DFT results

At the HSE06 level, AuK$_{5}$P$_{2}$ (P6$_{3}$/mmc) shows a theoretical band gap of 1.23 eV. According to PBE, OsOCl$_{4}$ (I4) has a formation energy of -0.58 eV/atom. According to r2SCAN+rVV10, AuCs$_{6}$SbTe (P-6) has a density of 4.56 g/cm³, an energy above competing phases of 26 meV/atom and a cohesive energy of 2.25 eV/atom. According to r2SCAN, Mo$_{3}$SeS$_{3}$ (R-3) has a net magnetic moment of 0.00 μB/atom. At the r2SCAN level, NiTa$_{2}$P (Pmn2$_{1}$) shows a net magnetic moment of 0.00 μB/atom. At the a study of an altermagnet's splitting in HSE06 (with r2SCAN's k-mesh correction) level, Fe$_{2}$Li$_{2}$TeSe$_{3}$ (C2) (remark: from a coarse k-mesh) shows a mean altermagnetic splitting in HSE06 of 0.130 eV. According to r2SCAN+rVV10, IrP$_{2}$ (P2$_{1}$/c) has a shear modulus of 145 GPa and a Young's modulus of 356 GPa. As measured, AlRu (Pm-3m) has a volume of 13.39 Å³/atom (diffraction). According to PBE, CsCl-type AlRu has a volume of 13.6 Å³/atom. According to r2SCAN, TiMnO$_{4}$ (Pmn2$_{1}$) has a formation energy of -2.65 eV/atom. According to r2SCAN+rVV10, CmTeCl (P4/nmm) has a largest atomic moment of 6.80 μB, a magnetisation of 1.03 T and a lead of parallel spins over the best other order of 1 meV per magnetic atom. At the r2SCAN level, Zr$_{2}$ScLiO$_{6}$ (Pmn2$_{1}$) shows a volume of 12.1 Å³/atom. At the HSE06+D3 level, perovskite YTiO3 (Pnma) shows a formation energy of -3.51 eV/atom. At the PBE level, cubic double perovskite ReMgBa$_{2}$O$_{6}$ shows a density of 7.14 g/cm³, an energy above competing phases of -37 meV/atom, a cohesive energy of 5.64 eV/atom and a states at Fermi level of 0.44 per eV per atom. At the r2SCAN level, OsWSi (Cmcm) shows a density of 15.94 g/cm³, an energy above competing phases of 255 meV/atom, a cohesive energy of 6.92 eV/atom and a states at Fermi level of 0.72 per eV per atom. According to r2SCAN+D4, BiGeTe$_{3}$ (P2$_{1}$/c) has a formation energy of -0.13 eV/atom. At the r2SCAN level, Cr$_{2}$Mn$_{3}$S$_{8}$ (Imm2) shows a formation energy of -0.94 eV/atom. According to PBEsol+U+V (U and V by linear response), Cu$_{2}$LaO$_{4}$ (C2/c) (element: Cu) has a band gap by PBEsol+U+V of 1.09 eV. At the r2SCAN+rVV10 level, BiTlTe$_{2}$ (R-3m) (ISPIN = 1) shows a shear modulus of 20 GPa and a Young's modulus of 51 GPa. At the DD-r2SCANH with spin-orbit coupling level, LuLiO$_{2}$ (I4$_{1}$/amd) shows a theoretical band gap of 7.18 eV. At the r2SCAN level, RhNiMnGe (F-43m) shows a net magnetic moment of 1.22 μB/atom. According to a test of r2SCAN's magnetic order (no splitting calculated), Mg2Ru3TaO12 (I41md) has a mean altermagnetic splitting in HSE06 of 0.000 eV. At the PBE level, BIr3Tm (Pm-3m, cubic) (remark: 4f moments left out) shows a net magnetic moment of 0.00 μB/atom. At the r2SCAN level, Cd$_{2}$GdLi (P4/mmm) shows a volume of 24.2 Å³/atom. At the r2SCAN+rVV10 level, PbAu$_{3}$K$_{3}$Po (R3m) shows a volume of 30.4 Å³/atom.